Calculated properties

Formula & Symmetry & Case & observed & Method & Remark & Result \\
\hline
orthorhombic Ca3RhCu (100) & Pmmn & 12.6 Å thick film & - & SOGGA & doubtful & density of states N(E) averaged over approximately EF ± 0.2 eV 0.603 states/eV per atom \\
monoclinic ordered Mg0.25Zn0.75S & Cm & mercury on the zinc site (site 1 of 3), on 1 of 12 sublattice sites & - & DFT-LDA & doubtful: it includes the strain energy of another functional's geometry & substitution energy E_sub 1.38 eV \\
hexagonal CaAu6Zn6 & P6/mmm & neutral hydrogen interstitial, 39-atom cell, chemical potentials of the pure elements & - & vdW-DF3-opt1 & doubtful: it includes the strain energy of another functional's geometry & formation energy 0.54 eV \\
Heusler HfPd2Sn (110) & Fm-3m & 9.2 Å thick film & - & HSE & - & calculated Eg 0.00 eV \\
cubic Cs2RbScF6 (110) & Fm-3m & 9.9 Å thick film & - & GGA-PBEsol & - & calculated Eg 5.57 eV \\
hexagonal ordered W0.5Mo0.5Se2 & P-6m2 & neutral molybdenum self-interstitial, calculated in a cell of 24 atoms & - & r2SCAN+rVV10 & doubtful: the moment doesn't fit the electron count, so bands are partly filled on this k-mesh & net magnetic moment of the simulation cell (spin only) 0.868 μ_B; maximum local spin moment 0.481 μ_B \\
TiSi2NbC4 & P3m1 & neutral C vacancy (next to 3 Si and 1 Ti), 32-atom cell & - & r2SCAN+rVV10 & - & density of states N(E) averaged over approximately EF ± 0.4 eV 0.318 states/eV per atom \\
cubic RbKNaSb & F-43m & phosphorus on the antimony site, on 1 of 8 sublattice sites & - & ωB97X & - & calculated widest gap in the density of states around EF 5.533 eV; calculated energy separation between the highest filled and lowest empty states 5.533 eV \\
tetragonal Ga4N2AsSb & P-4m2 & tellurium on the antimony site, on 1 of 4 sublattice sites & - & GGA-PBEsol & doubtful & substitution energy E_sub -0.13 eV \\
chalcopyrite cadmium germanium diphosphide & - & - & volume 22.15 Å³/atom (diffraction) & PET-MAD-S 1.6+D3(BJ) (machine-learned potential) & - & average volume per atom 22.1 Å³/atom \\
monoclinic Zr3TaSe7Te & Cm & - & - & r2SCAN+D3(BJ) & - & calculated Eg 0.00 eV \\
monoclinic MgGe2O3 & C2/m & - & - & r²SCAN & - & average volume per atom 14.3 Å³/atom \\